Simulation summary

Within revTPSS, RuRh$_{3}$Pt$_{4}$ (P4/mmm, #123) (lattice fixed to that of RuRh$_{3}$Al$_{4}$) is found to have a calculated VBM–CBM gap of 0.00 eV.
Within CHGNet 0.3.0 (machine-learned potential), Ba$_{2}$GaNbO$_{6}$ (Fm-3m, #225) (biaxially strained by -3% in the (111) plane) is found to have an E(ε) − E(0) of 21.95 meV per atom and a half-trace of the in-plane stress tensor (compression negative) of -9.067 GPa.
MnCu$_{8}$ (I4/mmm, #139) was studied in MACE-MPA-0 (machine-learned potential) (remark: not the ground state; without LO-TO splitting), where its highest optical phonon frequency at Γ equals 212 cm^-1.
Within GGA-PBEsol, MnCdZnO3 (P-3m1) (remark: not the ground state) is found to have a net spin moment of 0.82 μB per atom.
Within r²SCAN, Cs$_{2}$CaCl$_{2}$I$_{2}$ (I4/mmm, #139) (under uniaxial strain of -1.5% in the [100] direction) is found to have a lowest zone-center optical phonon frequency (negative if imaginary) of 30.64 cm^-1, an ε$_{∞}$ (isotropic average) of 2.857 and a directionally averaged long-wavelength refractive index of 1.690.
Zn$_{2}$TiO$_{4}$ (Imma, #74) was studied in r²SCAN, where its calculated VBM–CBM gap equals 1.86 eV. As measured, Zn2TiO4 (cubic inverse spinel, Fd-3m) has an optical gap of 3.56 eV (direct Tauc plot, phase assigned within multiphase powder, diffuse reflectance Tauc plot).
Within PBEsol+SOC, hexagonal FeGe (P6/mmm) (-2.4% uniaxial strain along [1-100]) is found to have a net spin moment of 0.69 μB per atom. In experiments on FeGe (P213), the net moment is 0.5 μB/atom (on a bulk sample).
Within GGA-PBEsol, SrMgPCl (P3m1) is found to have a static dielectric constant κ of 9.5.
Within DFT-LDA, CsAuMnTe$_{2}$ (Cmme, #67) (lattice fixed to that of CsAuHgTe$_{2}$) is found to have a net spin moment of 1.00 μB per atom.
Zr$_{4}$W (I4/m, #87) (lattice fixed to that of Ta$_{4}$W) was studied in PET-OMat-S (machine-learned potential), where its lowest zone-center optical phonon frequency (negative if imaginary) equals 114.3 cm^-1.
AuCd2AlSe4 (I-42m) (on the lattice of AgCd2AlSe4) was studied in GGA-PBEsol, where its lowest zone-center optical phonon frequency (negative if imaginary) equals 11.48 cm^-1.
Within rVV10, LaMnSi (P4/nmm, #129) (remark: without LO-TO splitting) is found to have a highest optical phonon frequency at Γ of 341 cm^-1.
Mg$_{5}$S$_{3}$Se$_{2}$ (Cm, #8) (biaxially strained by +2.4% in the (001) plane) was studied in r²SCAN (remark: without LO-TO splitting), where its highest optical phonon frequency at Γ equals 353 cm^-1.
InGaS$_{2}$ (I4/mcm, #140) was studied in r²SCAN, where its mean atomic volume equals 23.0 Å3/atom.
In2Si2S3O3 (P1) (-1% uniaxial strain along [001]) was studied in DFT-LDA, where its calculated min. direct gap equals 1.700 eV.
TiNb$_{3}$ (P4/mmm, #123) was studied in GGA-PBEsol, where its bulk modulus equals 165 GPa.
Within r²SCAN, Sc$_{4}$S$_{3}$O$_{4}$ (Amm2, #38) is found to have a mean atomic volume of 14.1 Å3/atom.
Within PET-OMat-S (machine-learned potential), PdIrGe (P6$_{3}$mc, #186) is found to have a lowest zone-center optical phonon frequency (negative if imaginary) of 85.44 cm^-1.
CuAgB$_{2}$S$_{4}$ (I-4, #82) (biaxially strained by +1.2% in the (100) plane) was studied in HSE, where its mean atomic volume equals 15.4 Å3/atom.
Sr$_{3}$CaO$_{4}$ (Pm-3m, #221) (under uniaxial strain of -1% in the [001] direction) was studied in RS-DDH, where its calculated VBM–CBM gap equals 5.57 eV.
Ag$_{3}$TiF$_{7}$ (R3m, #160) (under uniaxial strain of -2% in the [11-20] direction) was studied in PET-MAD-S 1.6 (machine-learned potential), where its mean atomic volume equals 13.1 Å3/atom.
Na$_{2}$Bi$_{2}$O$_{2}$SSe (P4mm, #99) (under uniaxial strain of +1.5% in the [001] direction) was studied in r²SCAN, where its lattice parameter along the a axis equals 4.025 angstrom, its cell parameter along the c axis equals 9.536 angstrom, its calculated density equals 6.523 g/cm3, its ⟨d$_{NN}$⟩ equals 2.541 angstrom, its shortest Na–neighbor distance in the first coordination shell equals 2.704 angstrom and its distance from Na to its farthest first-shell neighbor equals 2.846 angstrom.
Nb4VZn (Amm2) was studied in DFT-LDA (remark: doubtful: it includes the strain energy of another functional's geometry), where its ΔH$_{mix}$ relative to V$_{5}$Zn (Cmmm) and Nb$_{5}$Zn (Cmmm) equals 29.21 meV per atom.
InWN$_{3}$ (R3c, #161) (lattice fixed to that of YWN$_{3}$) was studied in r²SCAN, where its ⟨d$_{NN}$⟩ equals 1.943 angstrom and its average nearest-neighbor distance at the 6-coordinate In site equals 2.323 angstrom.